Within r2SCAN+rVV10, SrY2Te4 (P2/m) is found to have a formation enthalpy of -1.77 eV atom⁻¹.

Within DFT-HSE06, Na₂CaTa₂Nb₂O₈ (Amm2) is found to have a calculated band gap E_g of 2.07 eV.

Within DFT-r2SCAN, Li₂LuYFe₂H₁₂ (F-43m) (temperature: 300) is found to have a r2SCAN-BTE phonon thermal conductivity at 300 K, maximised over all directions of 3.19 W/m-K, a directionally averaged lattice thermal conductivity κ_l at 300 K for a monoisotopic composition (Peierls–Boltzmann equation, r2SCAN) of 3.34 W/m-K, a four-phonon contribution to the total scattering rate of heat-carrying phonons at 300 K (BTE, r2SCAN) of 8.0 %, a phonon mean free path at which the normalized cumulative κ_L reaches 0.5 (BTE with r2SCAN, T = 300 K) of 71.5 nm, a BTE-calculated LTC along the a axis at 300 K using r2SCAN of 3.19 W/m-K and a b-axis lattice thermal conductivity at 300 K from the Boltzmann transport equation with r2SCAN of 3.19 W/m-K.

Within DFT-HSE06, SiC₃ (C2/m) is found to have a calculated band gap E_g of 0.70 eV.

Within DFT-HSE06, SnGeO4 (Cmmm) (temperature: 300) is found to have a phonon thermal conductivity along c at 300 K from Boltzmann transport calculations with the HSE06 hybrid functional of 40.22 W/m-K.

Measurements on BiScO3 (C2) find a volume of 13.73 Å³/atom (diffraction). Within HSEsol, bismuth scandium oxide (BiScO₃) (R3c) is found to have a V/N of 13.4 Å³/atom.

(ClF₂)(PF₆) (P-1) was studied in BSE on r2SCAN, where its chlorine K-edge XANES linear dichroic signal equals 2.06 Mb and its BSE core-exciton binding energy of the first Cl K-edge peak equals 6.9 eV.

Within r2SCAN+U, CaVO₃ (Pnma) is found to have a lowest optical phonon frequency ω_opt(Γ) of 71 1/cm.